Computed values

In2Ga3Sb2As3 (space group No. 44)
functional: MACE-MPA-0 (machine-learned potential)
bulk modulus: 50 GPa

TaAu5 (space group C2/m)
functional: DFT-r2SCAN
volume: 18 Å³ per atom

WTi3Si4 (space group Pmm2)
functional: PET-OMat-S (machine-learned potential)
shear modulus (Hill average): 61.10 GPa
Young's modulus (Hill average): 162.0 GPa
Poisson's ratio (Hill average): 0.326
longitudinal speed of sound in a polycrystal: 6.206 km/s
transverse speed of sound in a polycrystal: 3.157 km/s
elastic Debye temperature: 428.1 K

BaAg2SiSe4 (space group No. 121), +1.5% biaxial strain in the (001) plane, other dimensions held
functional: DFT (LDA)
energy relative to the unstrained cell: 5.115 meV/atom
mean in-plane stress, positive in tension: 2.194 GPa

ordered Ge0.2Si0.8C (space group No. 44)
functional: AK13
remark: doubtful
electron effective mass: 0.33 electron masses

RhPt3 (space group No. 221)
functional: DFT-HSE06
density of states within about 0.2 eV of the Fermi level: 1.308 states/eV per atom

ZrNb2ReS8 (space group No. 156)
functional: DFT-r2SCAN
magnetic moment: 0.1 μB per atom

CoPt8 (space group No. 139)
functional: DFT-r2SCAN
density: 20.00 g/cm³
mean distance to the nearest neighbour: 2.717 Å
lattice constant a: 8.304 Å
lattice constant c: 3.900 Å
mean distance from the Pt site to its 12 nearest neighbours: 2.769 Å

ordered RhCd0.5Hg1.5 (space group No. 65)
functional: DFT-r2SCAN
density of states within about 0.2 eV of the Fermi level: 0.347 states/eV per atom

Sc3In2N5 (space group C2/m)
functional: HISS
calculated smallest direct gap: 3.240 eV

Sc2ZrSe4 (space group No. 65)
functional: DFT-HSE06
density of states within about 0.2 eV of the Fermi level: 0.393 states/eV per atom

AuGa2AlSb4 (space group No. 12)
functional: DFT-PBEsol
density of states within about 0.2 eV of the Fermi level: 0.484 states/eV per atom
shear modulus (Hill average): 13.16 GPa
Young's modulus (Hill average): 36.89 GPa
Poisson's ratio (Hill average): 0.401
longitudinal speed of sound in a polycrystal: 3.261 km/s
transverse speed of sound in a polycrystal: 1.324 km/s

NbS2 (space group R-3m)
functional: GFN1-xTB (tight binding)
lowest optical phonon at the zone centre (negative if imaginary): 155.0 cm⁻¹

K2TeBr4 (space group No. 139)
functional: rSCAN
formation energy: -1.4 eV per atom

CsClF2 (space group No. 166)
functional: DFT (LDA)
mean electronic relative permittivity: 2.115
long-wavelength refractive index (mean over directions): 1.454
birefringence (extraordinary less ordinary index): 0.193

Cs2CaCd2S4 (space group C2/m)
functional: evGW0@r²SCAN
calculated smallest direct gap: 3.580 eV

montroydite (HgO) (space group No. 62)
functional: HSE06+D3
lattice constant b: 5.714 Å
lattice constant c: 3.626 Å
density: 10.45 g/cm³
experiment: a = 6.612, b = 5.52, c = 3.521 Å (on the paper's own axes), density = 11.14 g/cm³ (293 K, red form)

ScInAl2N4 (space group No. 160), +0.5% biaxial strain in the (0001) plane
functional: DFT-r2SCAN
lattice constant a: 3.076 Å
lattice constant c: 30.01 Å
density: 5.465 g/cm³
mean distance to the nearest neighbour: 2.144 Å
shortest distance from Sc to its first shell of neighbours: 2.198 Å
longest distance from Sc to its first shell of neighbours: 2.215 Å

RbIrS2 (space group P-3m1), on the lattice of KIrS2
functional: DFT-PBEsol
static dielectric constant: 10

η-Ti3N2 (space group R-3m), at 4.5 GPa
functional: revTPSS
density of states within about 0.2 eV of the Fermi level: 0.471 states/eV per atom

YCd2AsO6 (space group No. 146), on the lattice of YCd2SbO6
functional: GAM
mean electronic relative permittivity: 4.652
long-wavelength refractive index (mean over directions): 2.157

MgHg3S3Te (space group No. 31)
functional: PET-OMat-S+D3(BJ) (machine-learned potential)
bulk modulus: 51 GPa

tetragonal SrRuO3 (space group No. 140), +1% biaxial strain in the (110) plane, other dimensions held
functional: DFT-HSE06
density of states within about 0.2 eV of the Fermi level: 0.134 states/eV per atom
spin polarisation near the Fermi level: -99.98 %
largest spin moment on one atom: 1.268 μB
energy relative to the unstrained cell: 0.673 meV/atom
mean in-plane stress, positive in tension: 4.129 GPa
experiment: unstrained SrRuO3 (Pnma): ordered moment = 1.4 μB (for Ru, neutron powder diffraction)

In2TeS4 (space group C2/m), -2.25% biaxial strain in the (001) plane
functional: RS-DDH
calculated smallest direct gap: 2.196 eV

NbInPb (space group No. 63)
functional: DFT-PBEsol
volume: 21 Å³ per atom

Hf2BSe (space group R3m)
functional: DFT-PBEsol
bulk modulus: 147 GPa

Fr2MnCl6 (space group No. 225)
functional: DFT-r2SCAN
largest spin moment on one atom: 3.007 μB

BaAl2Se4 (space group No. 40)
functional: DFT-r2SCAN
calculated smallest direct gap: 3.177 eV

HgSe (space group No. 62)
functional: r²SCAN+D4
volume: 28 Å³ per atom
experiment: HgSe (F-43m): volume = 27.98 Å³/atom (diffraction)

ZnTiF6 (space group No. 148)
functional: DFT-HSE06
calculated band gap: 6.5 eV

Sn2Zn3O5 (space group R3m)
functional: DFT (LDA)
remark: doubtful: it includes the strain energy of another functional's geometry
formation energy: -1.4 eV per atom

Pb2Nb2O7 (space group No. 36)
functional: DFT-HSE06
lowest optical phonon at the zone centre (negative if imaginary): 23.51 cm⁻¹